{"compound": "InSe", "space_group": "I4/mcm", "system": "uniaxial ε_[001] = -3%, ε_⊥ = 0", "method": "r²SCAN", "strain energy [meV atom⁻¹]": 6.275, "uniaxial stress σ (positive in tension) [GPa]": -2.369}
{"compound": "Cu₂NiS₈Ti₃", "space_group": "R-3m", "system": "(0001) in-plane biaxial strain of -1.6%", "method": "LDA", "net magnetization [μB per atom]": 0.00}
{"compound": "PdPtSi₂", "space_group": "Pmc2₁", "system": "(010) in-plane biaxial strain of +3.6%", "method": "PBEsol", "density of states N(E) averaged over approximately E_F ± 0.2 eV [states/eV per atom]": 0.240, "strain energy [meV atom⁻¹]": 26.84, "average in-plane stress (tensile positive) [GPa]": 8.020}
{"compound": "HfO₄Sn", "space_group": "Cmmm", "system": "(001) plane strained biaxially by +3%, remaining dimensions unchanged", "method": "PBE", "static ε_r": 22.1}
{"compound": "In₂O₇Si₂", "space_group": "C2/m", "system": "(001) in-plane biaxial strain of +2%", "method": "PBE", "strain energy [meV atom⁻¹]": 5.800, "average in-plane stress (tensile positive) [GPa]": 3.664}
{"compound": "hexagonal TeZn", "space_group": "P6₃mc", "measured": "TeZn (P63mc): band gap 2.3 eV (nanostructure, micro-photoluminescence of single nanowires at room temperature)", "method": "PBEsol+D3", "theoretical smallest direct gap [eV]": 1.690}
{"compound": "GeN₈Si₅", "space_group": "Pm", "system": "(001) in-plane biaxial strain of +0.8%", "method": "PBEsol", "unit cell dimension a [Å]": 7.739, "unit-cell edge length b [Å]": 2.963, "unit-cell parameter c [Å]": 7.681, "D_calc [g cm⁻³]": 3.544, "nearest-neighbor distance averaged over all atoms [Å]": 1.745, "d_min(Si–first shell) [Å]": 1.721}
{"compound": "In3P2As", "space_group": "Cm", "method": "MACE-MPA-0 (machine-learned potential)", "Debye temperature Θ_D from the average sound velocity [K]": 257.4}
{"compound": "Co₂IN", "space_group": "P3m1", "method": "MACE-MPA-0 (machine-learned potential)", "lowest zone-centre optic mode frequency (negative when imaginary) [1/cm]": 59.64}
{"compound": "HfSi6C4Ge3", "space_group": "R3m", "method": "LDA", "enthalpy of formation [eV per atom]": 0.08}
{"compound": "CsH₂Rb", "space_group": "P4/mmm", "method": "PBE", "enthalpy of formation [eV per atom]": -0.16}
{"compound": "CaHf₂O₆Sr", "space_group": "Amm2", "method": "PBE", "theoretical band gap [eV]": 4.00}